First-principles data

LiScS2 (R-3m), under biaxial strain of -1% in the (0001) plane
functional: r2SCAN
lowest optical-branch frequency at the BZ center (negative for an imaginary mode): 186.7 cm^-1

BaBiS2F (P4/nmm)
functional: PBE+D3(BJ)
lowest optical-branch frequency at the BZ center (negative for an imaginary mode): -95.65 cm^-1

Cs5NaSe3 (P-62m), on the lattice of Rb5NaSe3
functional: PBEsol
lowest optical-branch frequency at the BZ center (negative for an imaginary mode): -36.77 cm^-1

tantalum digermanide (I4/mmm), +3% [100] uniaxial strain
functional: rev-vdW-DF2
lowest optical-branch frequency at the BZ center (negative for an imaginary mode): 145.4 cm^-1

wurtzite CdO (P63mc), +1% biaxial strain in the (0001) plane
functional: PBEsol
lowest optical-branch frequency at the BZ center (negative for an imaginary mode): 57.51 cm^-1

ilmenite-type zinc metastannate (R-3), +3% biaxial strain parallel to (0001), zero out-of-plane strain
functional: rigid-ion Morse (force field)
lowest optical-branch frequency at the BZ center (negative for an imaginary mode): 96.11 cm^-1

gallium telluride (R3m)
functional: PET-MAD-S 1.6+D3(BJ) (machine-learned potential)
lowest optical-branch frequency at the BZ center (negative for an imaginary mode): 48.44 cm^-1

hcp copper
functional: PBE
lowest optical-branch frequency at the BZ center (negative for an imaginary mode): 98.56 cm^-1

GaAl2N3 (Immm), under biaxial strain of +2% in the (001) plane
functional: PBE
lowest optical-branch frequency at the BZ center (negative for an imaginary mode): 174.2 cm^-1
direction-averaged optical dielectric constant: 6.250
direction-averaged n(0): 2.500
measured: GaAl2N3 (alloy, P63mc): refractive index = 2.174 (film, in the basal plane, prism coupling at 632.8 nm)

Hg2Zn4Se3Te3 (P3m1), +4.5% shear strain between [11-20] and [0001]
functional: Stillinger-Weber (force field)
lowest optical-branch frequency at the BZ center (negative for an imaginary mode): 25.17 cm^-1

CdHgPCl (Pmm2), under biaxial strain of -2.4% in the (010) plane
functional: MACE-MPA-0 (machine-learned potential)
lowest optical-branch frequency at the BZ center (negative for an imaginary mode): 45.92 cm^-1

D022 NbAl3 (I4/mmm), +0.75% shear strain between [110] and [001]
functional: PBEsol
lowest optical-branch frequency at the BZ center (negative for an imaginary mode): 173.9 cm^-1

Al5InN6 (P31m), +3% biaxial strain parallel to (0001), zero out-of-plane strain
functional: PET-OMAD-S (machine-learned potential)
lowest optical-branch frequency at the BZ center (negative for an imaginary mode): 162.9 cm^-1

Mn3Co2Ni7 (P2/m)
functional: MEAM (force field)
lowest optical-branch frequency at the BZ center (negative for an imaginary mode): 107.9 cm^-1

Ga2TeSe (R3m)
functional: PBEsol+D3
lowest optical-branch frequency at the BZ center (negative for an imaginary mode): 50.29 cm^-1

tungsten trioxide (Pm-3m), under biaxial strain of +1.5% in the (110) plane
functional: rVV10
lowest optical-branch frequency at the BZ center (negative for an imaginary mode): -325.2 cm^-1

IrPdGe (P4/nmm)
functional: PET-OMAD-S (machine-learned potential)
lowest optical-branch frequency at the BZ center (negative for an imaginary mode): 32.93 cm^-1

hafnium silicate (Cmmm)
functional: PBE
lowest optical-branch frequency at the BZ center (negative for an imaginary mode): 152.0 cm^-1
direction-averaged optical dielectric constant: 4.292
direction-averaged n(0): 2.072
measured: HfSiO4 (phase not stated): electronic permittivity = 3.8

TaW (Cmmm), under biaxial strain of +2.4% in the (001) plane
functional: EAM (force field)
lowest optical-branch frequency at the BZ center (negative for an imaginary mode): 102.0 cm^-1

InGa3Te4 (P3m1)
functional: PET-MAD-S 1.6+D3(BJ) (machine-learned potential)
lowest optical-branch frequency at the BZ center (negative for an imaginary mode): 11.35 cm^-1

NbIrCoNi (Pmmm)
functional: PBEsol
lowest optical-branch frequency at the BZ center (negative for an imaginary mode): 152.2 cm^-1

Ba2BiTaO6 (R-3)
functional: SevenNet-0+D3(BJ) (machine-learned potential)
lowest optical-branch frequency at the BZ center (negative for an imaginary mode): 27.97 cm^-1

V2H (C222)
functional: PET-MAD-S 1.6 (machine-learned potential)
lowest optical-branch frequency at the BZ center (negative for an imaginary mode): 191.5 cm^-1

HgZnSeTe (P3m1), +3% biaxial strain parallel to (11-20), zero out-of-plane strain
functional: Stillinger-Weber (force field)
lowest optical-branch frequency at the BZ center (negative for an imaginary mode): 55.60 cm^-1